Simulation summary

crystal & symmetry & theory & V/N [Å³ per atom] & experimental value \\
\hline
SnAg$_2$SrF$_8$ & P2/m & DFT-r2SCAN & 15.1 & - \\
C$_{12}$H$_8$Cu$_3$N$_{14}$O$_6$ & P-1 & r²SCAN+rVV10 & 11.1 & volume = 11.77 Å³/atom (293 K, diffraction) \\
IrNi$_6$Fe$_5$ & Immm & DFT-r2SCAN & 11.5 & - \\
AgCu2CoF8 & C2 & r²SCAN+U+rVV10 & 11.9 & - \\